Task: estimate the PBE result for the (11-20) surface of AlBP2 in P3m1 (10.5 Å film).
Answer: electron affinity 4.10 eV

Task: estimate the r2SCAN result for Hf2ZrC2N in P2/m (remark: doubtful: it includes the strain energy of another functional's geometry).
Answer: formation energy -1.49 eV per atom

Task: estimate the PBEsol result for the point defect Al(Ni) in β-NiAs2 (12.5% Al).
Answer: lattice constant a 4.766 Å, lattice constant b 5.820 Å, lattice constant c 3.572 Å, mean distance from the doped site to its 6 nearest neighbours 2.514 Å and change in volume per atom 2.837 %

Q: What does r2SCAN+D3(BJ)-ATM give for the point defect V(Mo)[0] in MoNbS2Se2 in P3m1 (24-atom cell, from the pure elements)?
A: The formation energy is 5.51 eV.

In experiments on bulk InGaZnO4 (R-3m), the band gap is 3.27 eV (powder, optical gap).
Q: What does r2SCAN give for the (11-20) surface of InGaZnO4 (indium gallium zinc oxide) in R3m (6.7 Å film)?
A: The calculated smallest direct gap is 2.227 eV.

Task: estimate the PBEsol+D3 result for the (110) surface of Li2SiO3 in Cmc21 (4.7 Å film).
Answer: ionization energy 5.57 eV

Q: What does r2SCAN give for the point defect Ga(Si) in Ag2ZnSiO4 in Pc (1 in 4)?
A: The substitution energy is 4.95 eV.

Q: What does PBE give for a neutral Mg-on-Ag antisite in Mg2AgZn in Fm-3m (32-atom cell, from the pure elements) (remark: doubtful)?
A: The formation energy is 0.73 eV.

Task: estimate the PBEsol result for the (010) surface of Sn2SiGe3 in Cm (6.3 Å film, hydrogen-capped).
Answer: distance between the film's outermost nuclei other than H 4.193 Å and shortest distance between two atoms other than H 2.393 Å

Task: estimate the LDA result for the point defect Zn(Al) in ordered MgAl0.5In0.5 in P2/m (1 in 8).
Answer: density of states within about 0.4 eV of the Fermi level 0.395 states/eV per atom

Task: estimate the PBEsol result for the point defect V(O)[0] (site 4 of 4) in YNbO4 (yttrium niobium oxide) in P21 (24-atom cell, from the pure elements).
Answer: formation energy 5.31 eV

Task: estimate the PBE result for a neutral N vacancy (next to 6 Sc) in Sc3InN4 in Pm-3m (32-atom cell, from the pure elements).
Answer: formation energy 3.70 eV

Measurements on LaAsO4 (P21/c) find a formation enthalpy of -1556.9 kJ/mol, or -2.6894 eV/atom (298 K).
Task: estimate the PBEsol result for LaAsO4 in I41/amd.
Answer: formation energy -2.30 eV per atom

Task: estimate the PBEsol+D3(BJ) result for Al substituting for Ge in β-Ge3N4 in P63/m (1 in 12) (remark: doubtful: it includes the strain energy of another functional's geometry).
Answer: substitution energy -1.29 eV

Task: estimate the PBE result for the point defect Zn(Mn) in MnAlO3 (manganese aluminum oxide) in P-1 (1 in 6).
Answer: net spin moment of the cell 3 μB and largest spin moment on one atom 3.122 μB

Q: What does PBE+D3 give for the (010) surface of mohite (Cu2SnS3) (11.4 Å film)?
A: The electron affinity is 4.77 eV.